Calculated properties

DFT (r2SCAN) gives Sc2IF5 (space group Cmmm) a volume of 21.7 Å³/atom.

DFT (r2SCAN) predicts that Ge7La14Na2Te8 (space group R-3m, #166) has a volume of 32.8 Å³/atom.

r2SCAN+rVV10 gives Pt2Be (space group P-3m1) a volume of 13.0 Å³/atom.

DFT (PBEsol) predicts that HfNi6Pt4ZnAl8 (space group I4/mmm) has a volume of 13.0 Å³/atom.

DFT (PBEsol) gives C3Nb2V (space group P4/nmm, #129) a volume of 10.4 Å³/atom.

hybrid DFT (HSE06) gives Ge4Si3Sn (space group P-43m, #215) a volume of 23.0 Å³/atom.

DFT (r2SCAN) gives Rh2Ti2V2N3 (space group P-3m1) a volume of 10.8 Å³/atom.

r2SCAN+rVV10 predicts that O3SiSr (space group P212121, #19) has a volume of 14.0 Å³/atom. Experiment gives O3SiSr (C2/c) a volume of 14.92 Å³/atom (293 K, diffraction).